DFT-PBE predicts that Pd<sub>2</sub>SeTe in P-6m2, No. 187 ((0001) plane strained biaxially by +2%) (remark: without LO-TO splitting) has a highest phonon wavenumber at q = 0 (without LO–TO splitting) of 186 cm⁻¹.

DFT-PBE gives α-WC ((0001) plane strained biaxially by +1%) (remark: without LO-TO splitting) a highest phonon wavenumber at q = 0 (without LO–TO splitting) of 595 cm⁻¹.

DFT-r2SCAN gives a 2D slab of Bi<sub>2</sub>Te<sub>2</sub>S (remark: without LO-TO splitting) a highest phonon wavenumber at q = 0 (without LO–TO splitting) of 228 cm⁻¹.

Experiment gives AgBr (Fm-3m) a highest zone-centre phonon of 79 cm⁻¹ (290 K, far-infrared reflection). DFT-PBE predicts that AgBr in Fm-3m (remark: without LO-TO splitting) has a highest phonon wavenumber at q = 0 (without LO–TO splitting) of 74 cm⁻¹.

SevenNet-0 (machine-learned potential) predicts that WCo in P-6m2, No. 187 (fixed WRu cell) (remark: without LO-TO splitting) has a highest phonon wavenumber at q = 0 (without LO–TO splitting) of 85 cm⁻¹.

Experiment gives unstrained HfO2 (P21/c) a highest zone-centre phonon of 773 cm⁻¹ (Raman scattering). PET-OMat-S (machine-learned potential) predicts that HfO<sub>2</sub> in P4<sub>2</sub>/mnm, No. 136 (fixed VO<sub>2</sub> cell) (remark: doubtful: it relaxed to a cell whose proportions differ from the given one's by over 8%; without LO-TO splitting) has a highest phonon wavenumber at q = 0 (without LO–TO splitting) of 1042 cm⁻¹.

DFT-PBEsol predicts that Sr2MgB2S6 in C2/m (remark: without LO-TO splitting) has a highest phonon wavenumber at q = 0 (without LO–TO splitting) of 862 cm⁻¹.

DFT-PBEsol predicts that PbSiGe<sub>2</sub> in P-4m2, No. 115 (remark: without LO-TO splitting) has a highest phonon wavenumber at q = 0 (without LO–TO splitting) of 351 cm⁻¹.

DFT (LDA) gives Co<sub>2</sub>P in Fm-3m, No. 225 ((001) plane strained biaxially by +0.75%) (remark: without LO-TO splitting) a highest phonon wavenumber at q = 0 (without LO–TO splitting) of 436 cm⁻¹.

revPBE gives TlAlAs<sub>2</sub> in P4/mmm, No. 123 (under an applied pressure of 1.5 GPa) (remark: without LO-TO splitting) a highest phonon wavenumber at q = 0 (without LO–TO splitting) of 215 cm⁻¹.

PET-OMat-S (machine-learned potential) predicts that Mn<sub>6</sub>GeSi in P4/mmm, No. 123 (remark: not the ground state; without LO-TO splitting) has a highest phonon wavenumber at q = 0 (without LO–TO splitting) of 345 cm⁻¹.

DFT-PBEsol gives CdZn<sub>3</sub>S<sub>3</sub>Se in P3m1, No. 156 (remark: without LO-TO splitting) a highest phonon wavenumber at q = 0 (without LO–TO splitting) of 337 cm⁻¹.

vdW-DF-cx gives a 2D slab of MoSSe (strained +2% along both in-plane axes) (remark: without LO-TO splitting) a highest phonon wavenumber at q = 0 (without LO–TO splitting) of 426 cm⁻¹.

DFT-PBEsol gives AlBN2 in P3m1 (at 4 GPa) (remark: without LO-TO splitting) a highest phonon wavenumber at q = 0 (without LO–TO splitting) of 1032 cm⁻¹.

In experiments on GaSe0.5S0.5 (alloy, layered hexagonal, P63/mmc), the highest zone-centre phonon is 340 cm⁻¹ (Raman spectroscopy). SevenNet-l3i5+D3(BJ) (machine-learned potential) gives Ga<sub>2</sub>SeS in R3m, No. 160 (remark: without LO-TO splitting) a highest phonon wavenumber at q = 0 (without LO–TO splitting) of 308 cm⁻¹.

DFT (LDA) gives 1T-PtTe<sub>2</sub> (remark: without LO-TO splitting) a highest phonon wavenumber at q = 0 (without LO–TO splitting) of 172 cm⁻¹.